Calculated properties

With DFT (LDA), we obtain for ScPS2Se2 (C2) a reciprocal of the direction-averaged inverse hole effective mass of 1.089 mₑ, a polycrystalline shear modulus in the Voigt-Reuss-Hill approximation of 19.02 GPa, an E_Hill of 47.94 GPa, a Poisson's ratio (Hill) of 0.260 and a longitudinal wave speed cL in a polycrystal of 4.026 km/s.
With HISS, we obtain for Sc2GeSe (R-3m) (+2.25% shear strain between [0001] and [1-100]) a calculated band-gap energy of 0.0 eV.
Calculations on CaNbB4 (P6/mmm) with DFT (PBEsol) yield a mean atomic volume of 10 Å3/atom.
Calculations on ordered Sc0.5Ga0.5N (P2/m) ((100)-plane biaxial strain: +1.2%) with DFT (PBEsol) yield a mean atomic volume of 10 Å3/atom.
With DFT (PBEsol), we obtain for In4NP2Bi (P3m1) a lowest q = 0 optical phonon frequency ν_opt (minus sign if imaginary) of 18.45 cm⁻¹.
Calculations on Sr2CaSe3 (P-3m1) with DFT (PBEsol) yield a reciprocal of the direction-averaged inverse hole effective mass of 0.390 mₑ, a polycrystalline shear modulus in the Voigt-Reuss-Hill approximation of 30.54 GPa, an E_Hill of 75.41 GPa, a stiffness matrix element C11 of 85.33 GPa and a stiffness matrix element C12 of 24.48 GPa.
With optB88-vdW, we obtain for ordered W0.5Mo0.5Se2 (Cm) (at a pressure of 6 GPa) (remark: without LO-TO splitting) a highest Γ-point phonon frequency of 334 cm⁻¹.
With DFT (r2SCAN), we obtain for GaAlAsSb (Pmc21) ((100)-plane biaxial strain: +1%) a lowest q = 0 optical phonon frequency ν_opt (minus sign if imaginary) of 55.19 cm⁻¹.
Calculations on Mg2Cd3S4Se (R3m) ((10-10)-plane biaxial strain: +1.5%) with DFT (PBEsol) yield a strain energy per atom of 2.654 meV per atom and a ⟨σ∥⟩ (tension positive) of 1.156 GPa.
With r2SCAN+D3(BJ), we obtain for Pt3In2S2 (R-3m) a mean atomic volume of 19 Å3/atom.
With PET-MAD-S 1.6 (machine-learned potential), we obtain for In4SiGeS2Te4 (Amm2) (at a pressure of 1 GPa) a mean atomic volume of 26 Å3/atom.
Calculations on WV2S2Se4 (Cm) with DFT (LDA) yield a total magnetic moment per atom of 0.0 μB/atom.
Calculations on BeMg3Te4 (Cm) with DFT (r2SCAN) yield a length of lattice vector a of 14.72 angstrom, a unit-cell parameter b of 4.389 angstrom, a unit-cell edge length c of 7.722 angstrom, a density ρ of 3.997 g cm⁻³, a mean distance to the closest neighbouring atom of 2.627 angstrom and a conventional unit cell angle β of 99.41 degrees.
Calculations on rock salt lead(II) selenide (Fm-3m) ((110)-plane biaxial strain: +1.2%) with DFT (PBEsol) yield a mean atomic volume of 29 Å3/atom. Experimentally, unstrained PbSe (Fm-3m) has a volume of 28.67 Å³/atom (298 K, diffraction).
Calculations on KNaAu2S2 (Amm2) with DFT (r2SCAN) yield a formation energy per atom of -0.8 eV per atom.
With PET-OMAD-S (machine-learned potential), we obtain for YInO2S (P4mm) a polycrystalline shear modulus in the Voigt-Reuss-Hill approximation of 36.35 GPa, an E_Hill of 96.52 GPa, a stiffness matrix element C11 of 163.6 GPa, a stiffness matrix element C12 of 72.11 GPa, a stiffness matrix element C13 of 52.90 GPa and a stiffness matrix element C33 of 157.8 GPa.